formula; symmetry; case; method; remark; result; lab value
VW3; Cmmm; +2.4% equibiaxial strain in (010); optB88-vdW; -; "density of states within about 0.2 eV of the Fermi energy 0.498 states/eV per atom; average electron speed at the Fermi level 5.931 10⁵ m/s; elastic strain energy 21.53 meV per atom; mean in-plane normal stress in the tension-positive convention 9.195 GPa"; -
KBiF4; Cmmm; -; DFT-PBEsol; doubtful; orientationally averaged effective hole mass (harmonic average) 2.616 m₀; -
hexagonal lanthanum oxysulfide; -; -; DFT-PBE; -; "min. optical phonon freq. at Γ (imag. as negative) 100.0 cm-1; direction-averaged optical dielectric constant 5.234; long-wavelength index of refraction (isotropic average) 2.288; birefringence (ne − no) 0.015"; electronic permittivity 4.67, refractive index 2.21
HfZrNb2O8; I-4; -; SevenNet-0 (machine-learned potential); -; cell volume per atom 11.4 Å³/atom; -
NaGaSSe; -; sheet, on the lattice of InGaSSe; PBE+SOC; -; density of states within about 0.2 eV of the Fermi energy 1.371 states/eV per atom; -
AlGaP2; P-4m2; -; DFT (LDA); -; cell volume per atom 19.8 Å³/atom; -
Na3Ba3BiP2; P-6; +5.4% [0001]/[11-20] shear strain; HSE06@PBE; -; theoretical minimum direct band gap 1.113 eV; -
VMoC2; R-3m; -; DFT-PBEsol; -; ΔEf -0.24 eV per atom; -